Computed values

formula	symmetry	system	method	remark	result	observed
rhombohedral Mg2Hg2ZnS5	R3m	-0.75% (11-20) biaxial strain	MACE-MPA-0 (machine-learned potential)	without LO-TO splitting	highest Γ-point phonon frequency 359 cm-1	-
trigonal Cd3HgSn4Se4	P3m1	-	DFT-r2SCAN	-	C44 8.95 GPa; VRH Poisson's ratio 0.212; longitudinal wave velocity of the polycrystalline aggregate 1.934 km s⁻¹; transverse wave speed c_T in a polycrystalline solid 1.169 km s⁻¹; elastic Debye temperature θ_D 125.8 K	-
tetragonal AlB2N3	I-4m2	+0.75% (110) biaxial strain	DFT-r2SCAN	-	volume 7.4 Å³ per atom	-
tetragonal YCuNiGe2	I-4m2	-	DFT-r2SCAN	-	ρλ product along [001] 8.636 10⁻¹⁶ Ω m²	-
monoclinic AsBi3P2	Cm	-	rVV10	doubtful: the cell and its end members may not have kept one structure	mixing enthalpy with respect to Cm AsP5 and Cm AsBi5 52.47 meV atom⁻¹	-
tetragonal LaFeGe3	I4mm	-2.25% (001) biaxial strain	MS0	-	volume 17.7 Å³ per atom	unstrained LaFeGe3 (I4mm): volume 19.01 Å³/atom (295 K, diffraction)
rhombohedral K2BaSrI6	R3	-	DFT-PBEsol	-	volume 48.5 Å³ per atom	-
SrCuO6I	P312	-	HISS	-	volume 13.3 Å³ per atom	-
Ir4NiSi2	R-3m	+1.5% biaxial strain in the (0001) plane	PBEsol+DMFT	-	largest long-lived d-shell local moment in the paramagnetic state 0.220 μB; maximum equal-time d-shell moment 1.045 μB; quasiparticle mass renormalisation 1.253	-
Al6NP5	P3m1	-	DFT-r2SCAN	-	directionally averaged hole effective mass (harmonic mean) 0.428 m_0	-
hexagonal SrZnOTe	P63mc	-	r²SCAN+D3(BJ)-ATM	-	volume 23.1 Å³ per atom	-
cubic Pd2AgZn	Fm-3m	at p = 4 GPa	DFT-HSE06	-	density of states within about 0.2 eV of the Fermi energy 0.126 states/eV per atom	-
cubic TiRu3C	Pm-3m	-	DFT-r2SCAN	-	ρ(300 K) 17.8 μΩ·cm	-
TiAl3-type VPt3	-	biaxially strained by +3% in the (100) plane, cell otherwise fixed	DFT-PBEsol	-	density of states within about 0.2 eV of the Fermi energy 0.950 states/eV per atom; mean carrier speed at the Fermi energy 3.055 10⁵ m/s; spin polarization near the Fermi level 32.07 %; largest atomic spin magnetic moment 0.723 μB; energy relative to the unstrained structure 44.29 meV atom⁻¹; mean in-plane stress (negative in compression) 15.19 GPa	unstrained VPt3 (phase not stated): ordered moment 1 μB (for V, 1.7 K, atomically ordered)
tetragonal Sc2ZrTiAg8	I4/mmm	-	PBEsol+SOC	-	density of states within about 0.4 eV of the Fermi energy 0.489 states/eV per atom; largest atomic spin magnetic moment 0.678 μB; maximum on-site orbital magnetic moment (absolute value) 0.002 μB	-
rhombohedral RbRhSe2	R-3m	-	DFT-r2SCAN	-	directionally averaged hole effective mass (harmonic mean) 1.122 m_0	-
Pt5Tl	Cmmm	-	DFT-HSE06	without LO-TO splitting	highest Γ-point phonon frequency 175 cm-1	-
KNa2As	Pmmn	-	MS2	doubtful: it includes the strain energy of another functional's geometry	formation energy per atom -0.40 eV atom⁻¹	-
Mg2HfRh4In	P4/mmm	-	DFT-PBEsol	doubtful: the average over energy may be far from the value at the Fermi level itself, and can even change the other way	density of states within about 0.2 eV of the Fermi energy 0.214 states/eV per atom	-
Au2Al2SSe3	C2	-	DFT-r2SCAN	-	calculated smallest direct gap 2.561 eV	-
Ta3Nb3MoW2Mn3	Imm2	-	DFT-PBEsol	-	density of states within about 0.4 eV of the Fermi energy 0.635 states/eV per atom; Hill-averaged shear modulus G_H 101.8 GPa; modulus of elasticity (Hill average) 268.1 GPa; ω_max(Γ) of the simulation cell 252.7 cm-1; mixing enthalpy with respect to F-43m TaNbMoMn and F-43m TaNbWMn -0.323 meV atom⁻¹; VRH Poisson's ratio 0.317	-
Tl2H2I3Br	Fmm2	-	DFT-r2SCAN	-	frequency of the lowest Γ-point optical mode (negative values denote imaginary frequencies) 19.25 cm-1; average electronic part of the relative permittivity 4.767; polarization-averaged long-wavelength refractive index 2.183	-
tetragonal In4AlP5	I-4	-	PET-OMat-S (machine-learned potential)	-	volume 25.1 Å³ per atom	-
trigonal Pb3SSeTe	P3m1	-	B1WC	-	calculated smallest direct gap 1.664 eV	-
CdPb3Ga4O10	P1	-	DFT-r2SCAN	-	conduction-band effective mass 0.69 m_0	-
SrBaMgPAs	Cmc21	-	AK13	-	directionally averaged hole effective mass (harmonic mean) 0.830 m_0	-
orthorhombic ZrSi2C3	Imm2	ε_[010] = +1.5%, uniaxial	vdW-DF	-	energy relative to the unstrained structure 1.837 meV atom⁻¹; σ (uniaxial, tension positive) 3.040 GPa	-
triclinic H3F2	P1	at p = 3 GPa	r²SCAN+D3(BJ)	-	volume 8.2 Å³ per atom	-
tetragonal MgCdSi2As4	I-4	-	DFT-HSE06	doubtful: it includes the strain energy of another functional's geometry	mixing enthalpy with respect to I-42d MgSiAs2 and I-42d CdSiAs2 -2.272 meV atom⁻¹	-
tetragonal Mg5CdZn2O8	P4/mmm	at p = 10 GPa	DD-r²SCANH	-	calculated band gap E_g 3.88 eV	-
trigonal GeSb4Se7	P-3m1	shear strain of +4.5% between the [1-100] and [0001] directions	DFT-HSE06	-	calculated band gap E_g 0.36 eV	-
SrScInSnO6	R3	-	r²SCAN+D3(BJ)-ATM	-	static relative permittivity 12.7	-